Relaxed structures from a DFT study of Mg on Ba's site in BaTiO3 (R3m)

They can include metastable forms and reference structures, such as a clean host or a free molecule. Learned potentials proposed many of the starting structures, and made any amorphous part.

A periodic cell (Ba11MgO36Ti12), relaxed in r2SCAN with forces of up to 0.13 eV/Å left:
60
Lattice="-5.6797 6.5584 -4.6628 2.8399 8.198 4.6628 5.6797 6.5584 -4.6628" pbc="T T T"
Ba 0.013 9.853 -6.981
O -2.854 9.782 -6.886
O 2.823 9.842 -6.938
O -1.438 12.302 -6.887
O 1.382 12.317 -6.879
O -0.014 14.772 -6.891
O 1.461 17.261 -6.888
Ti -0.014 13.12 -5.99
Ba -0.004 6.553 -4.66
Ba 2.833 11.477 -4.659
O -2.995 6.535 -4.571
O 2.807 6.554 -4.59
O -1.429 9 -4.56
O 1.378 9.035 -4.559
O 4.246 9.055 -4.595
O -0.018 11.435 -4.563
O 1.464 13.977 -4.565
O 4.242 13.965 -4.568
Ba 0.005 16.394 -4.635
O 2.855 16.417 -4.562
O -1.44 13.953 -4.548
Ti 0.017 9.823 -3.571
Ti 5.663 9.756 -3.609
Ti 2.867 14.744 -3.566
Ba 0.089 13.073 -2.383
O -1.421 5.758 -2.264
Ba -2.863 8.181 -2.327
Ba 2.852 8.185 -2.341
Ba 5.713 13.111 -2.32
O 1.38 5.762 -2.234
O -0.005 8.174 -2.224
O -1.445 10.7 -2.228
O 1.455 10.664 -2.229
O 4.236 10.672 -2.231
O 2.858 13.098 -2.242
O 1.378 15.58 -2.226
O 4.285 15.597 -2.237
O -2.813 13.194 -2.116
O -1.466 15.518 -2.112
Ti 0.011 6.537 -1.232
Ti -2.837 11.433 -1.21
Ti 2.888 11.466 -1.231
Ti 5.735 16.335 -1.224
Ti 0.035 16.406 -1.207
Mg -2.097 14.328 -0.55
Ba 2.831 4.914 0.016
Ba 0.01 9.836 0.008
O 1.389 2.492 0.098
O -0.02 4.899 0.085
O 1.456 7.382 0.111
O 2.857 9.819 0.114
O 1.367 12.333 0.088
O 4.282 12.318 0.093
O 7.065 12.316 0.101
O -1.469 12.439 0.084
Ti 2.859 8.187 1.102
Ti 0.03 13.076 1.149
Ti 5.741 13.158 1.059
Ba 2.866 11.448 2.349
O 1.384 9.046 2.412

A periodic cell (Ba11MgO36Ti12, charge +2), relaxed in r2SCAN with forces of up to 0.22 eV/Å left:
60
Lattice="-5.6797 6.5584 -4.6628 2.8399 8.198 4.6628 5.6797 6.5584 -4.6628" pbc="T T T"
Ba 0.006 9.835 -6.947
O 2.833 9.783 -6.943
O 1.414 12.277 -6.883
O 0.002 14.729 -6.908
O 1.472 17.273 -6.78
O -1.444 12.258 -6.749
Ti -0.014 13.096 -5.982
O -2.853 6.565 -4.574
O 1.456 8.914 -4.578
O -4.241 9.046 -4.581
O -1.38 8.985 -4.572
O 4.294 9.025 -4.59
Ba -2.857 11.453 -4.582
Ba 2.833 11.46 -4.647
O 1.484 13.973 -4.556
O 4.252 13.956 -4.593
Ba -0.017 16.341 -4.634
O 2.958 6.496 -4.533
O 0.049 11.369 -4.535
O -1.409 13.96 -4.546
O 2.839 16.469 -4.532
Ti 5.659 9.747 -3.607
Ti 0.038 9.762 -3.594
Ti 2.808 14.75 -3.526
Ti 2.668 4.852 -3.268
Ba 0.047 13.078 -2.356
Ba -2.887 8.158 -2.318
Ba 2.875 8.166 -2.317
Ba 5.671 13.074 -2.341
O 0.054 18.008 -2.318
O -1.407 5.746 -2.231
O 1.404 5.709 -2.238
O 0.018 8.131 -2.231
O -1.379 10.608 -2.249
O 1.476 10.626 -2.221
O 4.238 10.648 -2.225
O -2.802 13.097 -2.185
O 2.855 13.089 -2.243
O 1.385 15.566 -2.23
O 4.322 15.562 -2.234
O -1.463 15.511 -2.086
Ti -2.686 11.36 -1.277
Ti 2.858 11.43 -1.258
Ti 5.687 16.415 -1.268
Ti -0.116 6.571 -1.175
Ti -0.03 16.28 -1.128
Ba 0.031 9.807 0.022
O 6.889 13.676 0.008
Ba 2.821 14.699 0.014
O -0.001 4.875 0.102
O 1.458 7.383 0.096
O 2.849 9.814 0.122
O 1.312 12.325 0.101
O 4.359 12.301 0.118
O -1.556 12.428 0.082
Ti 2.843 8.159 1.045
Ti -0.092 13.119 1.077
Ba 2.798 11.433 2.357
O 1.485 8.96 2.546
Mg 2.872 8.019 3.876

A periodic cell (Ba11MgO36Ti12, charge +4, atomic moments summing to 1.7 μB), relaxed in r2SCAN with forces of up to 0.27 eV/Å left:
60
Lattice="-5.6797 6.5584 -4.6628 2.8399 8.198 4.6628 5.6797 6.5584 -4.6628" pbc="T T T"
O 2.84 9.81 -6.951
O 1.459 17.137 -6.953
O -2.815 9.75 -6.904
Ba 0.012 9.816 -6.947
O 1.461 12.248 -6.937
O -1.399 12.269 -6.897
O 0.018 14.695 -6.891
Ti -0.005 13.091 -6.008
O 2.799 19.665 -4.764
Ba -2.8 11.457 -4.663
Ba 0.007 6.553 -4.639
O 2.84 6.563 -4.564
O -4.318 8.755 -4.607
O 4.367 8.881 -4.599
O -1.429 8.968 -4.575
O 1.423 9.012 -4.572
O 0.025 11.406 -4.572
Ba 2.867 11.448 -4.569
O 4.307 13.918 -4.583
O 1.524 13.96 -4.563
Ba 0.042 16.349 -4.628
O 2.918 16.54 -4.605
O 1.555 19.006 -4.642
Ti 0.061 9.837 -3.57
Ti 5.686 9.76 -3.584
Ti 2.734 5.087 -3.463
Ti 2.83 14.61 -3.437
Ti -2.66 4.946 -3.206
O -2.824 13.066 -2.357
Ba 0.072 3.308 -2.346
O 1.455 5.735 -2.26
Ba -2.822 8.148 -2.292
Ba 2.875 8.196 -2.309
O 4.263 10.63 -2.256
Ba 0.02 13.101 -2.339
O 2.887 13.128 -2.264
Ba 5.715 13.103 -2.299
O -1.38 5.714 -2.218
O 0.027 8.136 -2.216
O -1.377 10.677 -2.219
O 1.481 10.66 -2.242
O -1.498 15.511 -2.182
O 1.402 15.543 -2.235
O 4.334 15.58 -2.239
Ti -2.858 11.27 -1.308
Ti 2.897 11.359 -1.209
Ti 5.688 16.324 -1.203
Ti 0.069 16.443 -1.205
Ti 0.071 6.697 -1.057
Ba 0.048 9.812 0.043
O 0.059 4.781 0.087
O 1.437 7.377 0.077
O 4.251 7.417 0.078
O 2.852 9.886 0.083
O 4.387 12.306 0.083
O 1.263 12.38 0.073
O -0.109 14.526 0.083
Ti 2.955 8.185 1.174
O 1.489 8.99 2.532
Mg 2.85 8.82 4.139

A periodic cell (Ba11MgO36Ti12, charge +3, atomic moments summing to 0.9 μB), relaxed in r2SCAN with forces of up to 0.17 eV/Å left:
60
Lattice="-5.6797 6.5584 -4.6628 2.8399 8.198 4.6628 5.6797 6.5584 -4.6628" pbc="T T T"
Ba 0.012 9.815 -6.951
O 2.832 9.795 -6.959
O 1.451 17.143 -6.952
O -2.825 9.727 -6.887
O 1.443 12.226 -6.9
O -1.402 12.252 -6.89
O 0.022 14.686 -6.902
Ti 0.019 13.069 -6.012
O 2.811 19.639 -4.755
Ba -2.807 11.44 -4.672
Ba 0.021 6.559 -4.646
O 2.836 6.551 -4.55
O -4.348 8.838 -4.613
O 4.347 8.899 -4.592
O -1.426 8.968 -4.567
O 1.418 9.016 -4.575
O 0.016 11.407 -4.552
Ba 2.871 11.444 -4.617
O 4.302 13.92 -4.599
O -1.432 13.961 -4.561
O 1.515 13.961 -4.566
Ba 0.034 16.352 -4.623
O 2.923 16.545 -4.607
O 1.544 18.989 -4.64
Ti 0.063 9.842 -3.562
Ti 5.673 9.786 -3.587
Ti 2.74 5.081 -3.459
Ti -2.633 5.03 -3.353
Ti 2.831 14.624 -3.448
O -2.817 13.059 -2.356
Ba 0.045 3.311 -2.344
O -1.374 5.734 -2.267
O 1.455 5.727 -2.257
Ba -2.839 8.141 -2.314
Ba 2.892 8.193 -2.312
Ba 0.036 13.104 -2.305
O 2.876 13.138 -2.28
Ba 5.7 13.104 -2.282
O 0.033 8.142 -2.215
O 4.251 10.644 -2.245
O -1.375 10.676 -2.212
O 1.475 10.655 -2.242
O -1.498 15.494 -2.167
O 1.417 15.549 -2.249
O 4.337 15.571 -2.247
Ti -2.86 11.261 -1.312
Ti 2.869 11.355 -1.171
Ti 0.065 16.398 -1.168
Ti 5.693 16.368 -1.223
Ti 0.062 6.69 -1.07
O 0.03 4.817 0.088
O 1.43 7.369 0.079
Ba 0.052 9.81 0.057
O 2.866 9.854 0.08
O 1.336 12.287 0.077
O 4.383 12.298 0.09
O -0.09 14.617 0.096
Ti 2.956 8.17 1.177
O 1.502 8.979 2.555
Mg 2.886 8.824 4.178

A periodic cell (Ba11MgO36Ti12, charge +2), relaxed in r2SCAN with forces of up to 0.22 eV/Å left:
60
Lattice="-5.6797 6.5584 -4.6628 2.8399 8.198 4.6628 5.6797 6.5584 -4.6628" pbc="T T T"
Ba 0.007 9.837 -6.988
O 2.887 9.79 -6.882
O -1.41 12.286 -6.893
O 1.424 12.267 -6.942
O 0.018 14.73 -6.861
Ti 0.013 13.08 -6.012
Ba -0.027 6.567 -4.669
Ba 2.853 11.448 -4.682
Ba -2.839 11.457 -4.685
Ba 0.008 16.383 -4.67
O 1.569 18.959 -4.653
O -2.822 6.483 -4.603
O 2.877 6.532 -4.586
O -4.314 8.893 -4.605
O 4.386 8.858 -4.599
O -1.413 9.002 -4.594
O 1.424 9.009 -4.586
O 0.018 11.418 -4.594
O 1.483 13.925 -4.585
O 4.274 13.929 -4.593
O 2.845 16.369 -4.607
O -1.463 13.93 -4.472
Ti 0.016 9.847 -3.611
Ti 5.683 9.813 -3.574
Ti 2.738 5.064 -3.505
Ti 2.809 14.65 -3.536
Ba 0.004 3.348 -2.367
Ba -2.862 8.135 -2.372
O 1.454 5.751 -2.29
Ba 2.876 8.199 -2.348
O -4.17 10.707 -2.262
O -1.432 10.735 -2.297
O 1.463 10.68 -2.269
O 4.253 10.656 -2.294
Ba 0.002 13.121 -2.325
O 2.852 13.122 -2.289
Ba 5.672 13.101 -2.318
O 1.364 15.555 -2.284
O 4.295 15.583 -2.265
O 0.007 17.943 -2.274
O -1.346 5.765 -2.231
O 0.026 8.178 -2.218
O -1.564 15.454 -2.113
Ti 2.813 11.495 -1.255
Ti 5.651 16.397 -1.262
Ti -0.062 6.612 -1.207
Ti -0.005 16.381 -1.226
Ti -2.761 11.253 -1.118
Ba 0.042 9.811 0.018
O 2.879 9.854 0.03
O 1.474 12.298 0.047
O 0.028 4.823 0.066
O -1.281 12.15 0.092
O 4.353 12.319 0.066
O 1.488 7.35 0.178
Ti 2.856 8.344 1.018
Ti -0.063 13.114 1.04
O 1.468 9.012 2.443
O 2.333 6.676 3.691
Mg 2.717 8.804 4.101

A periodic cell (Ba11MgO36Ti12), relaxed in r2SCAN:
60
Lattice="-5.6797 6.5584 -4.6628 2.8399 8.198 4.6628 5.6797 6.5584 -4.6628" pbc="T T T"
O -1.307 12.32 -7.097
O 0.016 14.622 -7.101
O 1.493 12.24 -7.007
O 2.871 9.774 -6.946
Ti 2.746 8.234 -5.847
Ti -0.074 13.123 -5.83
O -4.201 8.98 -4.7
O 0.019 11.436 -4.684
Ba 2.813 11.458 -4.663
O -1.352 13.884 -4.73
O 1.451 13.934 -4.679
O 2.87 16.404 -4.689
O 1.459 18.79 -4.7
O 3.019 6.523 -4.612
O 4.362 8.871 -4.614
O -1.366 9.004 -4.64
O 1.484 8.964 -4.65
Mg 4.929 6.978 -4.055
Ti -0.123 9.86 -3.535
Ti 5.616 9.901 -3.493
Ti 2.73 14.699 -3.464
O -1.365 10.622 -2.374
O 4.311 10.601 -2.36
O -2.819 13.086 -2.365
O 2.856 13.133 -2.366
O 1.467 15.535 -2.373
O -1.374 15.568 -2.354
O -1.366 5.738 -2.302
O 1.489 5.712 -2.346
Ba -2.89 8.193 -2.348
O 0.016 8.157 -2.303
O -4.24 10.621 -2.332
O 1.458 10.674 -2.311
Ba -0.058 13.098 -2.32
Ba 5.653 13.113 -2.299
O 4.309 15.56 -2.284
O 0.026 18.016 -2.331
Ba 2.797 18.028 -2.347
Ba 2.736 8.231 -2.245
Ti -0.123 6.596 -1.197
Ti -0.168 16.368 -1.167
Ti 2.71 11.429 -1.113
Ti -2.94 11.469 -1.094
O 0.01 4.846 0.015
Ba 2.802 4.91 -0.006
O -1.374 7.34 -0.016
Ba -0.042 9.815 0.012
Ba 5.639 9.819 0.001
O 2.86 9.882 -0.016
O -1.383 12.267 0.012
O 1.455 12.28 -0.02
O 4.308 12.33 0.012
O 0.042 14.728 -0.002
Ba 2.812 14.749 -0.001
O 1.467 7.378 0.051
Ti -0.164 13.185 1.097
Ti 5.575 13.099 1.175
Ti 2.72 8.126 1.305
O 1.466 8.976 2.333
Ba 2.786 11.451 2.345

A periodic cell (Ba11MgO36Ti12), relaxed in r2SCAN with forces of up to 0.13 eV/Å left:
60
Lattice="-5.6797 6.5584 -4.6628 2.8399 8.198 4.6628 5.6797 6.5584 -4.6628" pbc="T T T"
O -2.795 9.873 -6.961
Ba -0.025 9.85 -6.943
O 2.894 9.808 -6.926
O -1.367 12.325 -6.887
O 1.477 12.281 -6.935
O 0.042 14.786 -6.913
O 1.495 17.265 -6.887
Ti 2.754 8.216 -5.808
Ti -0.092 13.071 -5.807
Ti -2.992 8.15 -5.728
O 3.033 6.548 -4.635
O -2.782 6.568 -4.601
Ba -0.011 6.562 -4.616
O -4.191 9.042 -4.61
O 1.485 8.984 -4.627
O 4.326 9.023 -4.587
O -1.365 9.052 -4.578
O 0.037 11.511 -4.623
Ba 2.805 11.466 -4.611
O -1.379 13.93 -4.593
O 1.489 13.973 -4.577
O 2.867 16.418 -4.585
O 1.549 18.985 -4.623
Ti -2.989 4.971 -3.47
Ti 2.729 14.798 -3.465
Ti 2.751 4.889 -3.426
Ti 5.581 9.7 -3.438
Ti -0.095 9.801 -3.428
Ba 5.596 13.059 -2.359
Ba -0.027 3.255 -2.267
O -1.366 5.762 -2.274
O 1.482 5.753 -2.335
Ba -2.881 8.185 -2.275
O 0.032 8.246 -2.301
Ba 2.83 8.174 -2.304
O 4.325 10.62 -2.313
O -1.378 10.679 -2.288
O 1.479 10.668 -2.255
Ba -0.036 13.134 -2.276
O 2.876 13.093 -2.271
O 1.493 15.561 -2.291
O 4.34 15.565 -2.252
O -1.342 15.607 -2.248
O -2.809 13.185 -2.133
Ti 2.737 11.523 -1.153
Ti -0.11 6.506 -1.106
Ti -2.901 11.484 -1.134
Mg 7.786 14.352 -0.564
O 0.035 4.957 0.001
O -1.361 7.373 0.015
O 1.501 12.276 0.025
Ba 2.804 4.92 0.058
O 1.489 7.4 0.096
Ba -0.017 9.84 0.059
O 2.869 9.81 0.096
Ba 5.651 9.848 0.054
O -1.332 12.298 0.092
O 4.345 12.319 0.055
Ti 2.791 8.225 1.143
O 1.543 8.943 2.478

A periodic cell (Ba25MgO78Ti26), relaxed in r2SCAN:
130
Lattice="-2.8399 11.4772 -4.6628 -8.5196 -1.6396 -9.3255 -5.6797 6.5584 9.3255" pbc="T T T"
O -9.91 4.116 -11.567
O -9.96 9.027 -11.54
Ti -11.364 9.836 -10.651
Ba -8.527 8.197 -9.315
O -8.519 3.257 -9.245
O -9.957 5.747 -9.234
O -11.363 8.158 -9.229
O -12.804 10.665 -9.238
O -9.9 10.682 -9.231
O -7.108 10.664 -9.235
O -14.19 13.079 -9.235
Ti -8.525 1.559 -8.276
Ti -11.353 6.556 -8.248
Ti -8.499 11.472 -8.249
Ba -8.518 4.902 -7
Ba -11.343 9.827 -7.013
Ba -5.652 9.843 -6.978
O -8.523 -0.001 -6.903
O -9.97 2.467 -6.9
O -7.058 2.479 -6.894
O -11.359 4.886 -6.891
O -5.669 4.9 -6.9
O -12.798 7.388 -6.891
O -9.906 7.387 -6.89
O -7.111 7.385 -6.897
O -8.509 9.806 -6.901
O -12.737 12.299 -6.897
O -9.946 12.304 -6.894
Ti -11.347 3.265 -5.923
Ti -5.676 3.27 -5.92
Ti -8.494 8.199 -5.908
Ti -11.323 13.1 -5.914
Ba -8.5 1.629 -4.67
Ba -11.342 6.546 -4.659
Ba -5.67 6.564 -4.656
Ba -14.191 11.475 -4.662
Ba -8.497 11.469 -4.663
O -5.662 1.619 -4.566
O -9.893 4.106 -4.569
O -7.104 4.112 -4.565
O -4.215 4.125 -4.569
O -8.509 6.528 -4.557
O -12.751 9.034 -4.57
O -9.961 9.029 -4.564
O -7.065 9.034 -4.568
O -4.283 9.022 -4.57
O -11.357 11.453 -4.568
O -5.696 11.466 -4.587
O -9.93 13.941 -4.562
O -12.841 13.97 -4.569
O -15.668 14.079 -4.575
Ti -8.488 4.913 -3.583
Ti -2.828 4.89 -3.564
Ti -11.351 9.839 -3.588
Ti -5.611 9.874 -3.611
Ti -14.186 14.736 -3.525
Ba -11.272 3.227 -2.382
Ba -5.664 13.104 -2.353
Ba -5.648 3.267 -2.322
Ba -14.187 8.172 -2.319
Ba -8.496 8.204 -2.337
Ba -2.84 8.211 -2.335
O -14.218 13.105 -2.266
Ba -11.358 13.111 -2.327
O -12.78 15.598 -2.263
O -4.217 0.831 -2.24
O -8.502 3.244 -2.232
O -2.822 3.262 -2.25
O -9.983 5.733 -2.22
O -7.078 5.744 -2.234
O -4.276 5.748 -2.237
O -11.374 8.139 -2.242
O -5.675 8.156 -2.224
O -12.804 10.675 -2.24
O -9.922 10.662 -2.231
O -7.131 10.68 -2.227
O -4.262 10.659 -2.233
O -8.527 13.093 -2.226
O -12.817 5.682 -2.113
Ti -5.669 6.556 -1.25
Ti -8.514 11.475 -1.253
Ti -2.771 1.594 -1.24
Ti -11.332 6.568 -1.216
Ti -14.205 11.441 -1.236
Mg -13.472 4.499 -0.563
Ba -8.512 4.909 0.004
Ba -2.836 4.912 -0.001
Ba -11.365 9.836 0.002
Ba -5.675 9.826 -0.003
Ba -8.511 14.75 0.01
O -4.296 2.478 0.107
O -1.418 2.492 0.072
O -11.509 4.891 0.089
O -5.69 4.887 0.103
O -12.797 7.404 0.088
O -9.933 7.361 0.096
O -7.133 7.383 0.104
O -4.237 7.382 0.103
O -8.525 9.796 0.102
O -12.757 12.315 0.088
O -9.966 12.312 0.103
O -7.077 12.305 0.106
O -11.368 14.73 0.089
Ti -5.671 3.27 1.083
Ti -8.514 8.195 1.092
Ti -11.366 13.112 1.078
Ti -5.661 13.096 1.069
Ba -11.378 6.55 2.325
Ba -5.673 6.549 2.338
Ba -8.515 11.476 2.335
O -7.138 4.11 2.438
O -4.244 4.11 2.435
O -8.519 6.526 2.435
O -9.951 9.026 2.424
O -7.071 9.024 2.432
O -5.675 11.449 2.426
O -9.895 13.985 2.421
O -7.118 13.98 2.442
O -8.49 16.463 2.553
Ti -8.518 4.917 3.423
Ti -5.667 9.836 3.416
Ti -8.515 14.722 3.451
Ba -8.511 8.195 4.671
O -7.062 5.735 4.775
O -4.272 5.743 4.793
O -5.656 8.164 4.778
O -7.111 10.676 4.757
O -8.498 13.121 4.754
Ti -5.668 6.55 5.76
O -7.109 7.389 7.081

A periodic cell (Ba25MgO78Ti26, charge +2), relaxed in r2SCAN:
130
Lattice="-2.8399 11.4772 -4.6628 -8.5196 -1.6396 -9.3255 -5.6797 6.5584 9.3255" pbc="T T T"
O -9.944 4.118 -11.55
O -9.975 9.014 -11.526
Ti -11.388 9.843 -10.619
Ba -8.547 8.203 -9.313
O -8.535 3.24 -9.219
O -9.976 5.745 -9.212
O -11.358 8.155 -9.176
O -12.789 10.685 -9.205
O -9.908 10.686 -9.207
O -7.125 10.674 -9.222
O -14.209 13.089 -9.22
Ti -8.546 1.561 -8.259
Ti -11.375 6.555 -8.221
Ti -8.529 11.474 -8.242
Ba -8.54 4.889 -6.986
Ba -11.358 9.835 -6.983
Ba -5.71 9.845 -6.992
O -8.548 -0.008 -6.883
O -9.987 2.467 -6.883
O -7.072 2.476 -6.876
O -11.375 4.887 -6.878
O -5.679 4.9 -6.889
O -12.816 7.39 -6.866
O -9.913 7.384 -6.857
O -7.119 7.375 -6.885
O -8.518 9.801 -6.864
O -12.759 12.312 -6.882
O -9.967 12.315 -6.872
Ti -11.364 3.268 -5.912
Ti -5.7 3.266 -5.909
Ti -8.542 8.183 -5.892
Ti -11.37 13.107 -5.908
Ba -8.519 1.643 -4.654
O -9.919 4.116 -4.556
Ba -5.723 6.515 -4.633
Ba -11.367 6.557 -4.638
O -12.761 9.043 -4.553
O -4.469 10.443 -4.641
Ba -14.174 11.481 -4.623
Ba -8.555 11.465 -4.647
O -12.906 13.968 -4.555
O -15.779 14.051 -4.57
O -5.674 1.626 -4.544
O -7.128 4.125 -4.548
O -4.228 4.153 -4.544
O -8.525 6.542 -4.533
O -9.955 9.035 -4.532
O -6.983 9.035 -4.528
O -5.574 11.434 -4.519
O -11.362 11.46 -4.545
O -9.922 13.958 -4.541
Ti -8.539 4.91 -3.568
Ti -2.846 4.95 -3.569
Ti -11.379 9.835 -3.561
Ti -14.311 14.807 -3.582
Ti -5.859 9.806 -3.252
Ba -11.334 3.288 -2.336
Ba -5.691 3.26 -2.321
O -2.826 3.265 -2.25
Ba -14.197 8.207 -2.311
Ba -8.591 8.16 -2.278
O -5.624 8.206 -2.293
Ba -2.831 8.219 -2.256
Ba -11.43 13.14 -2.328
Ba -5.671 13.13 -2.296
O -4.196 0.841 -2.203
O -8.521 3.258 -2.215
O -10.016 5.74 -2.212
O -7.081 5.771 -2.204
O -4.298 5.76 -2.21
O -11.401 8.144 -2.221
O -12.816 10.676 -2.224
O -9.933 10.68 -2.195
O -7.137 10.661 -2.233
O -14.25 13.079 -2.226
O -8.542 13.094 -2.224
O -12.787 15.606 -2.227
O -12.852 5.684 -2.101
O -4.31 10.649 -2.072
Ti -2.818 1.705 -1.254
Ti -11.405 6.543 -1.191
Ti -5.687 6.461 -1.166
Ti -14.232 11.462 -1.234
Ti -8.644 11.533 -1.146
Ba -8.56 4.901 0.021
Ba -2.832 4.921 0.034
Ba -11.408 9.826 0.026
Ba -8.539 14.775 0.002
O -4.273 2.419 0.122
O -1.428 2.484 0.094
O -11.421 4.912 0.111
O -5.679 4.898 0.082
O -12.824 7.377 0.099
O -9.945 7.384 0.114
O -7.135 7.4 0.098
O -4.258 7.391 0.113
O -8.542 9.812 0.113
Ba -5.7 9.827 0.099
O -12.754 12.322 0.117
O -9.942 12.313 0.107
O -7.079 12.305 0.099
O -11.366 14.719 0.117
Ti -5.694 3.243 1.123
Ti -8.549 8.192 1.101
Ti -11.429 13.134 1.125
Ti -5.653 13.098 1.064
Ba -11.406 6.552 2.34
Ba -5.696 6.555 2.344
O -7.137 4.112 2.431
O -4.261 4.108 2.431
O -8.534 6.536 2.43
O -9.965 9.029 2.443
Ba -8.54 11.453 2.351
O -5.686 11.455 2.443
O -7.093 13.935 2.416
O -7.086 9.037 2.459
O -9.919 14.02 2.525
O -8.513 16.406 2.49
Ti -8.561 4.926 3.409
Ti -5.683 9.846 3.43
Ti -8.391 14.69 3.381
Ba -8.54 8.208 4.664
O -7.095 5.766 4.771
O -4.295 5.764 4.775
O -5.697 8.193 4.797
O -7.145 10.732 4.771
O -8.562 13.213 4.788
Ti -5.695 6.558 5.707
O -7.047 7.355 7.226
Mg -5.646 6.432 8.538

A periodic cell (Ba25MgO78Ti26, charge +3, atomic moments summing to 0.9 μB), relaxed in r2SCAN with forces of up to 0.12 eV/Å left:
130
Lattice="-2.8399 11.4772 -4.6628 -8.5196 -1.6396 -9.3255 -5.6797 6.5584 9.3255" pbc="T T T"
O -9.935 4.136 -11.545
O -9.956 8.977 -11.541
Ti -11.375 9.829 -10.64
Ba -8.536 8.218 -9.26
O -8.532 3.206 -9.222
O -9.961 5.752 -9.214
O -11.367 8.159 -9.197
O -12.814 10.67 -9.219
O -9.904 10.675 -9.215
O -7.12 10.671 -9.209
O -14.21 13.096 -9.203
Ti -8.541 1.63 -8.207
Ti -11.361 6.566 -8.223
Ti -8.534 11.477 -8.24
Ba -8.537 4.911 -6.978
Ba -11.354 9.836 -6.989
O -8.528 -0.037 -6.872
O -9.968 2.453 -6.899
O -7.081 2.45 -6.907
O -11.356 4.888 -6.864
O -5.699 4.883 -6.894
O -12.81 7.388 -6.864
O -9.908 7.396 -6.865
O -7.12 7.381 -6.884
O -8.516 9.813 -6.862
Ba -5.7 9.877 -6.936
O -12.758 12.305 -6.883
O -9.972 12.322 -6.875
Ti -11.353 3.282 -5.89
Ti -5.7 3.276 -5.91
Ti -8.52 8.193 -5.889
Ti -11.371 13.116 -5.909
Ba -8.524 1.631 -4.641
O -7.134 4.113 -4.556
Ba -5.724 6.537 -4.618
Ba -11.344 6.572 -4.632
O -12.756 9.042 -4.55
O -4.164 9.173 -4.59
Ba -14.164 11.444 -4.64
Ba -8.556 11.502 -4.649
O -5.679 1.627 -4.544
O -9.925 4.105 -4.541
O -4.224 4.173 -4.549
O -8.526 6.534 -4.536
O -9.953 9.04 -4.528
O -6.985 9.033 -4.538
O -11.364 11.458 -4.542
O -5.729 11.491 -4.513
O -12.943 13.939 -4.547
O -9.937 13.969 -4.533
Ti -8.522 4.907 -3.563
Ti -11.354 9.854 -3.572
Ti -2.846 4.902 -3.521
Ti -5.818 10.008 -3.419
Ti -14.035 14.914 -3.339
Ba -11.352 3.304 -2.29
Ba -5.691 3.282 -2.313
Ba -8.531 8.196 -2.304
Ba -2.876 8.216 -2.25
Ba -14.2 8.269 -2.335
O -14.284 13.116 -2.286
Ba -11.361 13.13 -2.318
Ba -5.683 13.151 -2.299
O -4.201 0.85 -2.211
O -8.533 3.26 -2.207
O -2.819 3.277 -2.229
O -10.02 5.739 -2.2
O -7.088 5.757 -2.215
O -4.285 5.762 -2.222
O -11.406 8.137 -2.193
O -5.664 8.172 -2.228
O -12.822 10.703 -2.217
O -9.926 10.67 -2.206
O -7.122 10.667 -2.221
O -4.28 10.656 -2.201
O -8.532 13.077 -2.207
O -12.774 15.598 -2.241
O -12.895 5.689 -2.113
Ti -2.86 1.646 -1.189
Ti -11.335 6.573 -1.168
Ti -5.682 6.574 -1.242
Ti -14.228 11.512 -1.249
Ti -8.603 11.527 -1.177
Mg -14.199 5.601 -0.467
Ba -8.5 4.933 0.02
Ba -2.847 4.931 0.031
Ba -11.389 9.832 0.016
Ba -5.688 9.839 0.045
Ba -8.503 14.761 -0.01
O -1.348 2.351 0.109
O -4.275 2.493 0.112
O -11.473 4.827 0.126
O -5.688 4.897 0.12
O -12.898 7.243 0.097
O -9.977 7.357 0.118
O -7.15 7.393 0.117
O -4.239 7.392 0.117
O -8.543 9.79 0.119
O -12.786 12.323 0.087
O -9.97 12.294 0.092
O -7.096 12.313 0.13
O -11.371 14.722 0.114
Ti -5.689 3.307 1.094
Ti -8.515 8.203 1.115
Ti -11.418 13.12 1.082
Ti -5.654 13.107 1.081
Ba -8.526 11.427 2.348
Ba -11.387 6.584 2.364
Ba -5.657 6.576 2.356
O -7.09 9.025 2.449
O -5.686 11.445 2.447
O -9.952 13.91 2.416
O -8.536 16.323 2.365
O -7.129 4.129 2.467
O -4.245 4.125 2.457
O -8.525 6.535 2.461
O -9.973 9.03 2.453
O -7.102 13.979 2.497
Ti -5.672 9.844 3.424
Ti -8.582 14.595 3.362
Ti -8.403 5.015 3.541
O -8.583 16.401 4.611
Ba -8.531 8.228 4.701
O -7.12 5.756 4.778
O -4.298 5.783 4.804
O -5.701 8.185 4.815
O -7.146 10.719 4.777
O -8.49 13.249 4.774
Ti -5.623 6.617 5.819
O -7.051 7.352 7.255

A periodic cell (Ba11MgO36Ti12), relaxed in r2SCAN with forces of up to 0.24 eV/Å left:
60
Lattice="-5.6797 6.5584 -4.6628 2.8399 8.198 4.6628 5.6797 6.5584 -4.6628" pbc="T T T"
O -2.902 9.785 -6.892
O 2.814 9.804 -6.892
O -1.421 12.272 -6.871
O 1.398 12.286 -6.906
O -0.011 14.74 -6.885
O 1.431 17.253 -6.89
Ti -0.003 13.096 -5.992
O 4.413 8.845 -4.659
Ba 2.824 11.461 -4.67
O -2.834 6.534 -4.568
O -1.389 9.022 -4.573
O 1.453 8.97 -4.575
O 0.006 11.418 -4.58
O 1.421 13.929 -4.589
O 4.206 13.937 -4.576
O 2.818 16.355 -4.584
O -4.217 9.051 -4.529
O 1.394 18.767 -4.532
Ti 5.691 9.752 -3.617
Ti -0.059 9.855 -3.557
Ti 2.788 14.725 -3.597
Ba 2.858 8.164 -2.368
Ba 5.622 13.075 -2.37
O 1.391 5.782 -2.308
Ba -2.862 8.183 -2.334
O 4.182 10.647 -2.286
O -1.477 10.709 -2.28
Ba -0.07 13.131 -2.321
O 2.795 13.084 -2.26
O 1.289 15.568 -2.265
Ba 2.797 18.009 -2.33
O -1.404 5.753 -2.244
O -0.021 8.18 -2.239
O 1.409 10.653 -2.247
O 4.235 15.565 -2.224
Ti -0.014 6.548 -1.281
Ti 2.791 11.461 -1.269
Ti 5.574 16.425 -1.254
Ti -2.904 11.505 -1.192
Ti -0.094 16.363 -1.218
Ba 2.808 4.918 -0.003
Ba -0.047 9.837 0.002
Ba 5.636 9.82 0.001
Ba 2.792 14.745 -0.022
O 5.947 14.672 0.008
O -0.017 4.835 0.055
O 1.423 7.36 0.074
O 4.2 7.384 0.145
O 2.831 9.81 0.07
O -1.414 12.277 0.09
O 1.369 12.303 0.078
O 4.303 12.342 0.054
Ti 2.778 8.203 1.047
Ti -0.093 13.143 1.046
Ti 5.717 13.101 1.054
O 1.349 9.026 2.343
Ba 2.812 11.492 2.284
O 2.727 6.67 2.622
O 4.071 9.009 2.627
Mg 2.363 8.37 3.929
